Calculated properties

## TiAu4 in I4/m, +1.5% uniaxial strain along [110]
SevenNet-0 (machine-learned potential) results
V/N: 17.5 Å3/atom

## α-tungsten(VI) chloride
PET-OMat-S+D3(BJ) (machine-learned potential) results
V/N: 25.9 Å3/atom
observed: volume 25.50 Å³/atom (diffraction)

## CuNbSe3 in R-3
r²SCAN results
V/N: 20.8 Å3/atom

## MoSe2 in C2/m, +2.25% biaxial strain in the (100) plane
LDA results
V/N: 19.9 Å3/atom

## Au7Al3 in C2/m
GGA-PBEsol results
V/N: 16.5 Å3/atom

## Ge6Se5Te in #12
r²SCAN results
V/N: 23.7 Å3/atom

## Cu3IrMg4 in #123
LDA results
V/N: 14.2 Å3/atom

## Cu2PtSc2 in #139
HISS results
V/N: 16.2 Å3/atom